DFT results

ordered W0.5Mo0.5O3 (space group P21/m) by HSE06@PBE -> calculated minimum direct band gap 3.532 eV
Mg3SSe2 (space group P3m1) by HSE06@PBE -> calculated minimum direct band gap 3.612 eV
Mg5HgS6 (space group P3m1) by GGA-PBEsol -> calculated minimum direct band gap 1.353 eV
MgZn2O3 (space group Imm2), +2% uniaxial strain parallel to [010] by HSE06@PBE -> calculated minimum direct band gap 3.120 eV [measured: MgZn2O3 (alloy, P63mc): band gap = 3.99 eV (film, optical transmission)]
Ga4AlP5 (space group Imm2), -1% biaxial strain in the (010) plane by HSE06@PBE -> calculated minimum direct band gap 2.286 eV
ordered Ge1.5Si1.5N4 (space group P-6), under biaxial strain of -2.25% in the (0001) plane by GGA-PBEsol -> calculated minimum direct band gap 3.344 eV
As2Te3, 2D slab by r²SCAN -> calculated minimum direct band gap 0.857 eV
macedonite (PbTiO3), (001) in-plane biaxial strain of +2.4%, no out-of-plane cell relaxation by GW (G₀W₀@PBE) -> calculated minimum direct band gap 3.857 eV
GeSiO4 (space group I41md), +2.25% uniaxial strain along [001] by PBE0@PBE -> calculated minimum direct band gap 5.494 eV
2H-CuGaO2 by PBEsol+D4 -> calculated minimum direct band gap 1.747 eV [measured: CuGaO2 (Pna21): band gap = 1.47 eV (powder, diffuse reflectance absorption edge)]
TiSi5N8 (space group I-4), pressure: 9 GPa by HSE -> calculated minimum direct band gap 4.369 eV
Ba2SnTiO6 (space group P4mm) by r²SCAN -> calculated minimum direct band gap 3.486 eV
PbGeO2, sheet by r²SCAN -> calculated minimum direct band gap 3.220 eV
CuAlBr4 (space group Cmmm) by HSE -> calculated minimum direct band gap 1.918 eV [measured: CuAlBr4 (P-42c): optical gap = 4.39 eV (powder, diffuse reflectance onset)]
ordered In0.25Ga0.75Se (space group P3m1) by r²SCAN+D3(BJ) -> calculated minimum direct band gap 1.123 eV
Sr2AlNbO6 (space group P4/mmm), lattice fixed to that of Sr2ScNbO6 by r²SCAN -> calculated minimum direct band gap 1.668 eV
2H-AlN, +3.6% uniaxial strain parallel to [11-20] by HSE06@PBE -> calculated minimum direct band gap 5.103 eV [measured: unstrained AlN (P63mc): band gap = 5.9 eV]
PtH4 (space group I41md), +2% biaxial strain in the (001) plane by HSE06@PBE -> calculated minimum direct band gap 3.647 eV
Na2SrV4O12 (space group P4/nbm) by HSE -> calculated minimum direct band gap 4.484 eV
CdS (space group F-43m), lattice fixed to that of CdSe by RPBE -> calculated minimum direct band gap 0.825 eV [measured: unstrained CdS (P63mc): band gap = 2.42 eV (bulk)]
ordered CdS0.25Se0.25Te0.5 (space group R3m), under biaxial strain of +3% in the (0001) plane by GGA-PBEsol (remark: doubtful: the gap is so narrow that the bands may be crossed or inverted) -> calculated minimum direct band gap 0.092 eV
MgZnCl4 (space group P-4m2) by GW (G₀W₀@PBE) -> calculated minimum direct band gap 6.729 eV
4H-SiC (space group P63mc), +3% uniaxial strain parallel to [0001] by HSE -> calculated minimum direct band gap 4.302 eV [measured: unstrained SiC (3C, F-43m): smallest direct gap = 6.0 eV (298 K)]
HfTiO4 (space group C2/m), -2.4% biaxial strain in the (001) plane by GGA-PBE -> calculated minimum direct band gap 3.126 eV
PbSi2N4 (space group Cc), on the lattice of GeSi2N4 by HSE06@PBE -> calculated minimum direct band gap 3.085 eV
Sr3Ti2HfO9 (space group P4/mmm) by r²SCAN -> calculated minimum direct band gap 2.535 eV
ordered CdS0.625Se0.375 (space group Pm) by HSE06@PBE -> calculated minimum direct band gap 1.778 eV
ZnSiN2 (space group R3m), under biaxial strain of +1% in the (0001) plane by GW (G₀W₀@PBE) -> calculated minimum direct band gap 1.654 eV
ordered Sn0.25Ge0.75Se0.5Te0.5 (space group Pm) by PBE0@PBE -> calculated minimum direct band gap 1.412 eV
wurtzite MgO (space group P63mc) by GGA-PBE -> calculated minimum direct band gap 3.409 eV [measured: MgO (Fm-3m): band gap = 7.8 eV (direct)]
TiSnS2Se2 (space group P3m1) by B3LYP (remark: doubtful: the step to a band edge, which was taken from another method's bands, may not hold here) -> calculated minimum direct band gap 1.298 eV
GeSi2 (space group P3m1) by GGA-PBEsol -> calculated minimum direct band gap 0.975 eV